PET-OMat-S (machine-learned potential) run on MgBiVO5 in P2_1/c, under biaxial strain of +1.6% in the (001) plane finished: atomic volume = 14.9 Å^3/atom
r2SCAN+rVV10 run on ordered Sn0.5Ge0.5O in I4mm finished: atomic volume = 15.4 Å^3/atom
PET-OMat-S (machine-learned potential) run on AgPd in P3m1, under biaxial strain of -1.2% in the (11-20) plane finished: atomic volume = 16.3 Å^3/atom
PBE+D3(BJ) run on ordered In0.75Ga0.25Te0.25Se0.75 in Cm, uniaxial strain ∥ [001]: -1% finished: atomic volume = 29.3 Å^3/atom
GGA-PBE run on K2TiMoO6 in P4/mmm, at a pressure of 20 GPa finished: atomic volume = 11.2 Å^3/atom
GGA-PBE run on CuF in F-43m finished: atomic volume = 14.6 Å^3/atom
PBE+D3(BJ) run on BiSb5Te6 in P3m1, uniaxial strain ∥ [11-20]: +0.5% finished: atomic volume = 31.5 Å^3/atom
MACE-MPA-0 (machine-learned potential) run on ordered SnHg2Se1.5Te1.5 in Cm finished: atomic volume = 28.8 Å^3/atom
GGA-PBE run on ZrCu5 in F-43m finished: atomic volume = 13.8 Å^3/atom
r²SCAN run on La2LuAlO6 in P4/mmm finished: atomic volume = 13.0 Å^3/atom
PET-MAD-S 1.6 (machine-learned potential) run on BaSrTi2O6 in Pm, at 3 GPa finished: atomic volume = 12.2 Å^3/atom
GGA-PBEsol run on InGaN2 in Pmn21 finished: atomic volume = 13.5 Å^3/atom
PET-OMat-S (machine-learned potential) run on Sr2NiMoO6 in I4/m, +1% uniaxial strain along [100] finished: atomic volume = 12.6 Å^3/atom; vs experiment: unstrained Sr2NiMoO6 (I4/m): volume 12.16 Å³/atom (diffraction)
GGA-PBEsol run on LaLuO3 in P2_1/m finished: atomic volume = 14.2 Å^3/atom
GGA-PBEsol run on AlCu in P-1 finished: atomic volume = 13.7 Å^3/atom; vs experiment: AlCu (C2/m): volume 14.03 Å³/atom (diffraction)
GGA-PBE run on Sr3Dy2CoCd4 in P4/mmm finished: atomic volume = 28.7 Å^3/atom
GGA-PBEsol run on ordered Ga0.875Al0.125P0.375As0.625 in Cm, under biaxial strain of +0.8% in the (001) plane finished: atomic volume = 21.9 Å^3/atom
GGA-PBEsol run on PtIrGe2 in Pmc2_1, under biaxial strain of -0.8% in the (001) plane finished: atomic volume = 15.6 Å^3/atom
LDA run on ZrPtS2Se2 in P2/m finished: atomic volume = 20.7 Å^3/atom
GGA-PBEsol run on ordered Sn1.5Ge1.5N4 in P-6 finished: atomic volume = 14.2 Å^3/atom
LDA run on InSbSe2Te in R3m finished: atomic volume = 26.6 Å^3/atom
GGA-PBEsol run on NaSrP in P-62m, under biaxial strain of +1% in the (0001) plane finished: atomic volume = 25.3 Å^3/atom
GGA-PBEsol run on Ni in I4/mmm finished: atomic volume = 10.4 Å^3/atom; vs experiment: Ni (Fm-3m): volume 10.94 Å³/atom (293 K, diffraction)
GGA-PBE run on HfMoN2 in P-3m1, under biaxial strain of +1.6% in the (11-20) plane finished: atomic volume = 11.2 Å^3/atom